Simulation summary

With HSE06@PBE, we obtain for the (001) surface plane of GeSiO4 (space group #14) (thickness t = 7.0 Å) an ionization energy of 8.52 eV.
With HSE06@PBE, we obtain for a Si dopant on a Ga site (Si_Ga) in a sheet of GaTeCl (on 1 of 12 sublattice sites) (remark: doubtful) an ionization energy of 5.43 eV.
Calculations on a sheet of La2GeBr2 (space group R-3m) (2 layers) with r2SCAN+D3(BJ) yield an ionization energy of 4.88 eV.
With PW91, we obtain for the (001) surface plane of rock salt calcium sulphide (space group #225) (thickness t = 5.6 Å) an ionization energy of 4.98 eV.
With HSE06 hybrid DFT, we obtain for a sheet of tungsten(IV) selenide (WSe2) an ionization energy of 5.55 eV.
Calculations on a sheet of 1T-hafnium disulphide (space group #164) (3-layer) with DFT (PBE) yield an ionization energy of 6.54 eV.
Calculations on a sheet of GeBi2Te4 (space group R-3m) (1 layer) with DFT-LDA yield an ionization energy of 5.39 eV.
Calculations on a Ge dopant on a Sb site (Ge_Sb) (6-fold site) in a sheet of antimony(III) selenide (Sb2Se3) (6.25% Ge substitution) with DFT (PBEsol) yield an ionization energy of 5.16 eV.
Calculations on the (010) surface of La2YScO6 (space group Cm) (3.7 Å film) with DFT-LDA yield an ionization energy of 4.83 eV.
Calculations on the (100) surface of rutile TiO2 (space group P42/mnm) (9.2 Å film) with rSCAN yield an ionization energy of 8.15 eV. Measurements on TiO2 (P42/mnm) find an ionisation energy of 7.67 eV (single crystal, (110) face, UPS work function plus XPS valence-band edge).
With DFT-LDA, we obtain for the (11-20) surface plane of Hg2SSe (space group #156) (thickness t = 4.3 Å) an ionization energy of 5.75 eV.
Calculations on a sheet of β-indium(II) selenide (thickness 1 layer) with PBE+D3(BJ) yield an ionization energy of 6.00 eV.
With HSE06 hybrid DFT, we obtain for the (100) surface plane of aluminium niobate (AlNbO4) (space group #65) (thickness t = 9.5 Å) an ionization energy of 7.28 eV.
Calculations on a sheet of WSSe (space group Pm) (1 layer) with PBE+D3(BJ) (remark: doubtful) yield an ionization energy of 5.02 eV.
Calculations on the (0001) surface plane of β-trisilicon tetranitride (space group #176) (thickness t = 5.8 Å) with r2SCAN+D3(BJ) yield an ionization energy of 6.42 eV.
Calculations on the (11-20) surface of Ga2AlAsSb2 (space group P3m1) (6.4 Å film) with DFT (PBE) yield an ionization energy of 4.75 eV.
With rSCAN, we obtain for the (100) surface plane of GaAlP2 (space group #31) (thickness t = 3.8 Å) an ionization energy of 6.20 eV.
With DFT-LDA, we obtain for a sheet of rhombohedral molybdenum(IV) sulfide (5-layer) (remark: doubtful) an ionization energy of 5.38 eV. In the lab, MoS2 (2H monolayer, P63/mmc) shows an ionisation energy of 6.02 eV (monolayer, UPS).
With DFT (PBEsol), we obtain for the (010) surface of TiPdSi2 (space group Pmc21) (4.8 Å film) an ionization energy of 4.76 eV.
With DFT-LDA, we obtain for the (100) surface of Ga4AlP5 (space group I-4m2) (7.8 Å film) an ionization energy of 5.62 eV.
With PBEsol+D3(BJ), we obtain for the (11-20) surface plane of InGaPAs (space group #160) (thickness t = 12.4 Å) an ionization energy of 4.99 eV.
Calculations on the (100) surface of Al3PAs2 (space group I-4m2) (4.0 Å film) with PBEsol+D3(BJ) yield an ionization energy of 5.63 eV.
With DFT (PBEsol), we obtain for the (100) surface plane of Hg3SeTe2 (space group #119) (thickness t = 6.8 Å) an ionization energy of 4.95 eV.
With DFT (PBE), we obtain for the (100) surface plane of cesium lead tribromide (CsPbBr3) (space group #140) (thickness t = 16.6 Å) an ionization energy of 5.90 eV. Experimentally, CsPbBr3 (Pnma) has an ionisation energy of 5.91 eV (film, UPS).